Calculated properties

With MACE-MPA-0 (machine-learned potential), we obtain for hexagonal W2Zr3Si3 [P6_3/mcm, hexagonal] a formation energy of -0.64 eV/atom.
With MACE-MPA-0 (machine-learned potential), we obtain for rhombohedral NbTa5N6 [R3, rhombohedral] (under 3 GPa pressure) (remark: doubtful: it relaxed to a cell whose proportions differ from the given one's by over 8%) a volume of 12.5 Å³/atom.
With PBEsol+D3(BJ), we obtain for a sheet of Bi2InSbS6 (remark: doubtful) an electron affinity of 5.20 eV.
Calculations on rhombohedral Al3InO6 [R-3, rhombohedral] (in the unit cell of GaAl3O6) with r²SCAN yield a bulk modulus of 269 GPa.
With PBE, we obtain for KCo2In9 [P6/mmm] a volume of 24.4 Å³/atom. In the lab, it shows a volume of 23.63 Å³/atom (293 K, diffraction).
With PBEsol0, we obtain for monoclinic LuLa5O9 [Cm, monoclinic] a theoretical band gap of 6.05 eV.
With PET-OMAD-S (machine-learned potential), we obtain for rhombohedral Bi5Sb3 [R3m, rhombohedral] a volume of 32.8 Å³/atom.
Calculations on SiGe [Cm] with HSE06 yield a theoretical smallest direct gap of 1.433 eV.
Calculations on beta-germanium nitride (-3.6% biaxial strain parallel to (0001)) with WC yield an energy relative to the unstrained cell of 39.30 meV/atom and a mean in-plane stress, positive in tension of -14.38 GPa.
Calculations on Na2Te [Fm-3m] with GW (G0W0 from LDA) yield a theoretical smallest direct gap of 3.269 eV.
Calculations on monoclinic TaLi5O5 [C2/m, monoclinic] with PBE yield a theoretical band gap of 3.74 eV.
With r²SCAN, we obtain for tetragonal Ge2Si [I4/mmm, tetragonal] a formation energy of 0.62 eV/atom.
With PBEsol+D3(BJ), we obtain for wurtzite BP [P63mc] (+2% biaxial strain in the (0001) plane) a theoretical smallest direct gap of 2.551 eV. Measurements on BP (F-43m) find a smallest direct gap of 4.25 eV (film, photo- and electroreflectance).
With LDA, we obtain for trigonal Ge2As2Te5 [P-3m1, trigonal] a volume of 25.7 Å³/atom.
Calculations on hexagonal boron nitride (uniaxial strain ∥ [1-100]: +1.5%, transverse dimensions constant) with PBE0 yield a theoretical smallest direct gap of 5.480 eV. As measured, BN (hexagonal (layered), P63/mmc) has a smallest direct gap of 6.42 eV (film, 300 K, photocurrent excitation spectroscopy).
Calculations on trigonal ZnCaMgO3 [P3m1, trigonal] with PBEsol yield an elastic constant C11 of 154.2 GPa, an elastic constant C12 of 89.25 GPa, an elastic constant C13 of 68.87 GPa, an elastic constant C33 of 203.2 GPa and an elastic constant C44 of -4.33 GPa.
With PW91, we obtain for a sheet of cobalt chloride (uniaxial strain of +1.5% parallel to the shortest primitive vector) a lowest optical phonon at the zone centre (negative if imaginary) of 151.4 cm⁻¹.
With PBEsol, we obtain for tetragonal lithium thiophosphate [I-42m, tetragonal] (+1% uniaxial deformation along [110]) an energy relative to the unstrained cell of 0.156 meV/atom and a uniaxial stress, positive in tension of 0.260 GPa.
With LDA, we obtain for trigonal Al2Ga3InP6 [P3m1, trigonal] a theoretical smallest direct gap of 1.144 eV.
Calculations on tetragonal Sc3Ge2N3O4 [I-4m2, tetragonal] (in the unit cell of Sc3Si2N3O4) with r²SCAN yield an electron effective mass of 0.77 m_e.
Calculations on A15 PtV3 (+1.5% biaxial strain parallel to (110)) with PBE yield a density of 10.21 g/cm³, a mean distance to the nearest neighbour of 2.478 Å, a shortest distance from Pt to its first shell of neighbours of 2.674 Å, a longest distance from Pt to its first shell of neighbours of 2.720 Å and a strain normal to the (110) plane of -1.285 %.
With WC, we obtain for a sheet of Sn2ZrHfS8 an ionization potential of 6.63 eV.
Calculations on MgCdZn6O8 [Cm] (+1% biaxial strain in the (001) plane) with PBEsol yield a lattice constant a of 10.64 Å, a lattice constant b of 6.620 Å, a lattice constant c of 7.724 Å, a density of 5.512 g/cm³, a mean distance to the nearest neighbour of 1.982 Å and a shortest distance from Cd to its first shell of neighbours of 2.146 Å.
With PBEsol, we obtain for monoclinic Ti2ZrPb3O9 [Cm, monoclinic] a lowest optical phonon at the zone centre (negative if imaginary) of 29.39 cm⁻¹.